How well do first-principles methods describe L12 Pt3Sn?

### Volume
| source | value | notes |
|---|---|---|
| measured | 16.00 Å³/atom | diffraction |
| DFT-LDA | 15.76 Å³/atom | calculated |
| mBEEF | 15.7 Å³/atom | calculated |
| SevenNet-0 (machine-learned potential) | 16.77 Å³/atom | calculated |
| HSE06 hybrid DFT | 16.17 Å³/atom | calculated |
| AM05 | 15.94 Å³/atom | calculated |
| DFT (PBEsol) | 16.08 Å³/atom | calculated |
| r2SCAN meta-GGA | 16.31 Å³/atom | calculated |
| WC | 16.31 Å³/atom | calculated |
| rev-vdW-DF2 | 16.82 Å³/atom | calculated |
| vdW-DF-C09 | 16.3 Å³/atom | calculated |
| vdW-DF-cx | 16.2 Å³/atom | calculated |
| MACE-MPA-0 (machine-learned potential) | 16.71 Å³/atom | calculated |
| DFT (PBE) | 16.74 Å³/atom | calculated |
| vdW-DF2 | 18.63 Å³/atom | calculated |

### Lattice constant a
| source | value | notes |
|---|---|---|
| measured | 3.993 Å | ordered Cu3Au type |
| r2SCAN meta-GGA | 4.029 Å | calculated |
| DFT (PBEsol) | 4.006 Å | calculated |
| DFT (PBE) | 4.06 Å | calculated |

### Formation energy
| source | value | notes |
|---|---|---|
| measured | -200 kJ/mol, or -0.52 eV per atom | formation enthalpy, give or take 0.022, at 298 K, by direct calorimetry |
| measured | -200.8 kJ/mol, or -0.5204 eV/atom | formation enthalpy, 298 K, direct calorimetry |
| DFT (PBE) | -0.375 eV/atom | calculated |
| SCAN | -0.383 eV/atom | calculated |
| PET-OMat-S (machine-learned potential) | -0.379 eV/atom | calculated |
| optPBE-vdW | -0.348 eV/atom | calculated |
| RPA@r2SCAN | -0.45 eV/atom | calculated |
| r2SCAN meta-GGA | -0.393 eV/atom | calculated |
| DFT-LDA | -0.39 eV/atom | calculated |
| DFT (PBEsol) | -0.403 eV/atom | calculated |
| optB88-vdW | -0.351 eV/atom | calculated |
| revPBE | -0.365 eV/atom | calculated |
| WC | -0.369 eV/atom | calculated |
| PET-MAD-S 1.6 (machine-learned potential) | -0.388 eV/atom | calculated |
| HSE06 hybrid DFT | -0.55 eV/atom | calculated |
| PET-OMAD-S (machine-learned potential) | -0.399 eV/atom | calculated |

### Melting point
| source | value | notes |
|---|---|---|
| measured | 1675 K | polycrystal, differential thermal analysis |
| measured | 1406 °C, or 1679 K | approximate, congruent, thermal analysis |
| measured | 1365 °C, or 1638 K | incongruent |
| r2SCAN meta-GGA | 1294 K | calculated |
| DFT (PBEsol) | 1472 K | calculated |